Calculated properties

Calculations on rhombohedral Au1 F6 Tc1 [R-3, rhombohedral] with PBEsol (remark: doubtful: the average over energy may be far from the value at the Fermi level itself, and can even change the other way) yield a mean density of states in a window of roughly ±0.2 eV centred on E_F of 1.426 states/eV per atom.

With PBEsol, we obtain for hexagonal zirconium monoxide [P-62m, hexagonal] (biaxial ε_∥ = +1.5%, (0001) plane) a mean atomic volume of 12.7 Å3/atom. Experiment gives unstrained ZrO (Fm-3m) a volume of 12.33 Å³/atom (diffraction).

Calculations on L10 NiFe [P4/mmm, tetragonal] (-1.5% [100] uniaxial strain) with PBEsol (remark: not the ground state) yield a c-axis length of 3.545 angstrom, a density ρ of 9.038 g/cc, an average nearest-neighbor distance of 2.419 angstrom, a shortest center-to-vertex distance in the Fe coordination polyhedron of 2.419 angstrom, a distance from Fe to its farthest first-shell neighbor of 2.472 angstrom and an average lateral strain of 0.362 %. As measured, unstrained NiFe (tetrataenite, P4/mmm) has a = 2.533, c = 3.582 Å (X-ray diffraction) and a density of 8.28 g/cm³.

Calculations on orthorhombic Co4 Ge2 Si2 Ta3 [Immm, orthorhombic] (with the lattice vectors of Zr3Co4Ge2Si2) with r2SCAN+rVV10 yield a mean density of states in a window of roughly ±0.4 eV centred on E_F of 0.534 states/eV per atom.

Calculations on rhombohedral Au1 F2 Li1 [R-3m, rhombohedral] with PBEsol yield a CBM effective mass of 1.07 mₑ.

Calculations on rhombohedral Cr1 Cu2 I6 [R3, rhombohedral] with rev-vdW-DF2+SOC yield a net magnetic moment μ of 0.31 Bohr magnetons per atom.

With r2SCAN, we obtain for trigonal Cd1 Hg2 Mg1 Se4 [P3m1, trigonal] (P3m1 ordering, 30% unlike pairs) an E − E(P3m1 order, 20% unlike pairs) of 1.809 meV atom⁻¹.

With PET-MAD-S 1.6 (machine-learned potential), we obtain for cubic C4 Ta1 Zr3 [Pm-3m, cubic] a B_0 of 218 GPa.